Computed values

At the r2SCAN level, Ba5(AsO4)3S [P21/m, monoclinic] shows a rate of change of the band gap with pressure of 28.7 meV/GPa, a theoretical dE_g/d ln V of -1.67 eV, a theoretical change in the smallest direct energy gap per unit volumetric strain of -1.61 eV, a slope of ln(magnetic moment) vs. ln(volume) of -0.08 and a modulus of hydrostatic compression of 58.4 GPa. At the r2SCAN+U level, NiNb2Te2O10 [P-1, triclinic] shows a rate of change of the band gap with pressure of -27.4 meV/GPa, a theoretical dE_g/d ln V of 1.85 eV, a theoretical change in the smallest direct energy gap per unit volumetric strain of 1.94 eV, a slope of ln(magnetic moment) vs. ln(volume) of 0.01 and a modulus of hydrostatic compression of 67.6 GPa. At the r2SCAN level, KAlH2 [Cmcm, orthorhombic] shows a rate of change of the band gap with pressure of -45.1 meV/GPa, a theoretical dE_g/d ln V of 0.85 eV, a theoretical change in the smallest direct energy gap per unit volumetric strain of 0.85 eV and a modulus of hydrostatic compression of 18.9 GPa. At the r2SCAN+U level, LaVF6 [Fm-3m, cubic] shows a rate of change of the band gap with pressure of -13.0 meV/GPa, a theoretical dE_g/d ln V of 1.05 eV, a theoretical change in the smallest direct energy gap per unit volumetric strain of 0.62 eV, a slope of ln(magnetic moment) vs. ln(volume) of 0.04 and a modulus of hydrostatic compression of 80.9 GPa. According to r2SCAN, BaSnO3 [P21/c, monoclinic] has a rate of change of the band gap with pressure of 48.4 meV/GPa, a theoretical dE_g/d ln V of -5.10 eV, a theoretical change in the smallest direct energy gap per unit volumetric strain of -5.10 eV and a modulus of hydrostatic compression of 105 GPa. In experiments on BaSnO3 (cubic perovskite, Pm-3m), the bulk modulus is 176 GPa (powder, 300 K, high-pressure synchrotron x-ray diffraction). According to r2SCAN, Dy3CoGaS7 [P63, hexagonal] (remark: 4f levels left out; 4f moments left out) has a rate of change of the band gap with pressure of -49.5 meV/GPa, a theoretical dE_g/d ln V of 3.34 eV, a theoretical change in the smallest direct energy gap per unit volumetric strain of 3.34 eV, a slope of ln(magnetic moment) vs. ln(volume) of -0.02 and a modulus of hydrostatic compression of 67.4 GPa. According to r2SCAN+U, BaMn2O3 [Immm] has a rate of change of the band gap with pressure of 7.0 meV/GPa, a theoretical dE_g/d ln V of -0.78 eV, a theoretical change in the smallest direct energy gap per unit volumetric strain of -0.57 eV, a slope of ln(magnetic moment) vs. ln(volume) of 0.13 and a modulus of hydrostatic compression of 111 GPa. At the r2SCAN+rVV10 level, Sr4HfP4 [P-43n, cubic] shows a rate of change of the band gap with pressure of -27.0 meV/GPa, a theoretical dE_g/d ln V of 1.36 eV, a theoretical change in the smallest direct energy gap per unit volumetric strain of 1.36 eV and a modulus of hydrostatic compression of 50.5 GPa. According to r2SCAN, Ba6Si2O [P21/c] has a rate of change of the band gap with pressure of -48.6 meV/GPa, a theoretical dE_g/d ln V of 1.09 eV, a theoretical change in the smallest direct energy gap per unit volumetric strain of 1.09 eV and a modulus of hydrostatic compression of 22.3 GPa. According to r2SCAN+U, CuFeV4O12 [C2, monoclinic] has a rate of change of the band gap with pressure of -6.6 meV/GPa, a theoretical dE_g/d ln V of 0.45 eV, a theoretical change in the smallest direct energy gap per unit volumetric strain of 0.45 eV, a slope of ln(magnetic moment) vs. ln(volume) of 0.03 and a modulus of hydrostatic compression of 67.6 GPa. According to r2SCAN, ZnSe2O5 [Pbcn, orthorhombic] has a rate of change of the band gap with pressure of 6.7 meV/GPa, a theoretical dE_g/d ln V of -0.46 eV, a theoretical change in the smallest direct energy gap per unit volumetric strain of -0.46 eV and a modulus of hydrostatic compression of 69.0 GPa. According to r2SCAN, SrCaB2O5 [Pbca, orthorhombic] has a rate of change of the band gap with pressure of 84.9 meV/GPa, a theoretical dE_g/d ln V of -6.43 eV, a theoretical change in the smallest direct energy gap per unit volumetric strain of -6.43 eV and a modulus of hydrostatic compression of 75.8 GPa.